Calculated properties

Task: estimate the PBEsol result for tetragonal CaNi₂SiAs [I4mm].
Answer: c33 184.1 GPa, c44 62.73 GPa, polarization-averaged intraband plasma energy 4.377 eV, ab-plane unscreened plasma frequency 4.121 eV, unscreened plasma frequency along c 4.848 eV and direction-averaged ρλ 12.04 10⁻¹⁶ Ω m²

Q: What does HSE12s give for tetragonal CaHfSb [P4/nmm]?
A: The theoretical bandgap energy is 0.00 eV.

Q: What does r²SCAN give for orthorhombic Zr₃P₂O₃ [Cmcm] (remark: doubtful)?
A: The reciprocal of the direction-averaged inverse hole effective mass is 1.439 m_0.

Task: estimate the HSE06+D3(BJ) result for triclinic AuO₂F₆ [P1̄] (3 GPa).
Answer: net magnetic moment μ 0.11 μB/atom

Task: estimate the r²SCAN+D3(BJ) result for monoclinic Bi₂S₂Te [C2/m] (-1.5% uniaxial strain parallel to [100]).
Answer: frequency of the lowest Γ-point optical mode (negative values denote imaginary frequencies) 44.39 cm-1

Task: estimate the PBEsol result for cubic LiTiPdIn [F4̄3m] (remark: doubtful).
Answer: static εr 32.9

Q: What does HSE06+D3(BJ) give for triclinic AuSCl [P1̄]?
A: The theoretical bandgap energy is 1.11 eV.

Q: What does r²SCAN give for WAs2 [C2/m] (+3% uniaxial strain along [010]) (remark: without LO-TO splitting)?
A: The highest optical phonon frequency at Γ is 286 cm-1.

Q: What does DD-r²SCANH give for cubic Cs₂LiAlCl₆ [Fm3̄m] (biaxial ε∥ = +2.25%, (111) plane)?
A: The theoretical lowest direct bandgap is 7.275 eV.

Task: estimate the PET-OMat-S (machine-learned potential) result for tetragonal La₂ZnGa [P4/mmm].
Answer: frequency of the lowest Γ-point optical mode (negative values denote imaginary frequencies) 73.21 cm-1

Task: estimate the BEEF-vdW result for VAuGa [P-62m] (remark: not the ground state).
Answer: density of states within about 0.2 eV of the Fermi energy 1.038 states/eV per atom, spin polarisation in the vicinity of the Fermi level 74.56 % and maximum local spin moment 2.187 μ_B

Task: estimate the r²SCAN result for orthorhombic Y₃HfN₄ [Cmmm].
Answer: crystal density 7.600 g cm⁻³, average nearest-neighbour interatomic distance 2.344 Å, unit cell dimension a 6.789 Å, unit cell dimension b 9.565 Å, c-axis length 3.373 Å and average of the 6 shortest interatomic distances from the Hf site 2.304 Å

Task: estimate the DD-r²SCANH result for skippenite (Bi₂Se₂Te) [R3̄m] (biaxial ε∥ = -0.75%, (0001) plane).
Answer: theoretical lowest direct bandgap 1.257 eV
Experiment gives unstrained Bi2Se2Te (alloy, R-3m) a band gap of 0.25 eV (ARPES at 10-80 K).

Q: What does PBEsol give for triclinic Ga₄Te₃Se₃ [P1]?
A: The volume per atom is 27.7 A^3/atom.

Task: estimate the PET-OMat-S+D3(BJ) (machine-learned potential) result for InAlP2 [P3m1] (at 4 GPa) (remark: without LO-TO splitting).
Answer: highest optical phonon frequency at Γ 445 cm-1

Task: estimate the HSE06 result for M'-type YTaO₄.
Answer: volume per atom 12.3 A^3/atom
In experiments on YTaO4 (P2/c), the volume is 12.21 Å³/atom (diffraction).

Task: estimate the r²SCAN result for hexagonal HfPtZn₄ [P6/mmm].
Answer: crystal density 11.63 g cm⁻³, average nearest-neighbour interatomic distance 2.597 Å, unit cell dimension a 4.299 Å, c-axis length 5.666 Å and average of the 14 shortest interatomic distances from the Pt site 2.824 Å

Q: What does HSE06 give for tetragonal SrIr₂In₂ [I4/mmm]?
A: The density of states within about 0.2 eV of the Fermi energy is 0.354 states/eV per atom, the arithmetic mean of the Voigt and Reuss shear moduli is 37.46 GPa, the polycrystalline Young's modulus (Hill) is 100.7 GPa, the c11 is 160.5 GPa, the c12 is 55.74 GPa and the c13 is 92.07 GPa.

Task: estimate the PET-OMAD-S (machine-learned potential) result for scheelite-type BaWO₄.
Answer: lattice thermal conductivity at 300 K, averaged over x, y and z 2.042 W/(m·K), phonon thermal conductivity κph in the plane normal to c at 300 K 2.170 W/(m·K), c-axis component of the lattice thermal conductivity tensor at 300 K 1.784 W/(m·K) and lattice thermal conductivity (κxx + κyy + κzz)/3 at 300 K with one isotope per element 2.047 W/(m·K)
Measurements on BaWO4 (I41/a) find a thermal conductivity of 3 W/(m K) (tetragonal), a thermal conductivity of 2.324 W/(m K) (single crystal, in the basal plane, 323.15 K, laser flash diffusivity with measured specific heat and density) and a thermal conductivity of 2.256 W/(m K) (single crystal, along c, 323.15 K, laser flash diffusivity with measured specific heat and density).

Q: What does SOGGA11 give for trigonal InAl₂N₃ [P3m1] (4.5 GPa)?
A: The volume per atom is 11.7 A^3/atom.

Task: estimate the HSE06 result for monoclinic Pb₅SnTe₆ [C2/m].
Answer: shortest Te–neighbor distance in the first coordination shell 3.199 Å and longest center-to-vertex distance in the Te coordination polyhedron 3.283 Å

Task: estimate the PBEsol result for rhombohedral Cs₃AuC₄N₄ [R3c] (remark: doubtful).
Answer: reciprocal of the direction-averaged inverse hole effective mass 4.875 m_0

Q: What does vdW-DF give for HfMo2O8 [P-3m1] (-3.6% biaxial strain in the (0001) plane)?
A: The energy difference ΔE with respect to the unstrained lattice is 15.57 meV per atom and the mean in-plane stress (negative in compression) is -4.114 GPa.

Q: What does r²SCAN give for cubic Ba₂SrWO₆ [Fm3̄m] (lattice fixed to that of Ba₂CaWO₆)?
A: The static εr is 42.7.